{"formula": "TiSiO4", "sg": "F-43m, cubic", "case": "on the lattice of SnSiO4", "xc": "DFT-LDA", "computed direct gap E_g,dir [eV]": 3.953}
{"formula": "Y3ScO6", "sg": "R3, rhombohedral", "case": "on the lattice of ScIn3O6", "xc": "PBEsol0", "computed direct gap E_g,dir [eV]": 7.370}
{"formula": "SiGe", "sg": "Imm2, orthorhombic", "xc": "DFT-LDA", "computed direct gap E_g,dir [eV]": 1.089}
{"formula": "SnGe3O8", "sg": "Cmmm, orthorhombic", "case": "-1.5% uniaxial strain along [001]", "xc": "PBE0@PBE", "computed direct gap E_g,dir [eV]": 3.468}
{"formula": "AlScN2", "sg": "P4/mmm, tetragonal", "case": "at 6 GPa", "xc": "PW91", "computed direct gap E_g,dir [eV]": 0.707}
{"formula": "Ga4Te3S", "sg": "P3m1, trigonal", "case": "-3% biaxial strain in the (0001) plane", "xc": "PBE0@PBE", "computed direct gap E_g,dir [eV]": 1.876}
{"formula": "Ti2La3N3O4", "sg": "I-4m2, tetragonal", "case": "-1% uniaxial strain along [001]", "xc": "GGA-PBEsol", "computed direct gap E_g,dir [eV]": 0.891}
{"formula": "Si2GeO6", "sg": "C2, monoclinic", "xc": "GW (G0W0@PBE)", "computed direct gap E_g,dir [eV]": 7.882}
{"formula": "anti-CdCl2-type Cs2O", "case": "-2.4% biaxial strain in the (0001) plane", "xc": "GGA-PBE", "computed direct gap E_g,dir [eV]": 0.943, "experiment": "unstrained Cs2O (R-3m): smallest direct gap 2.2 eV (powder, 4.2 K, optical absorption)"}
{"formula": "sinoite (Si2N2O)", "xc": "DFT-LDA", "computed direct gap E_g,dir [eV]": 4.785}
{"formula": "Zn2SeTe", "sg": "P-4m2, tetragonal", "case": "+1% biaxial strain in the (100) plane", "xc": "r²SCAN", "computed direct gap E_g,dir [eV]": 1.404, "experiment": "unstrained ZnSe0.5Te0.5 (alloy, F-43m): band gap 2.3 eV"}
{"formula": "SiCO4", "sg": "P2", "case": "+1.5% biaxial strain in the (001) plane", "xc": "HSE06@PBE", "computed direct gap E_g,dir [eV]": 8.496}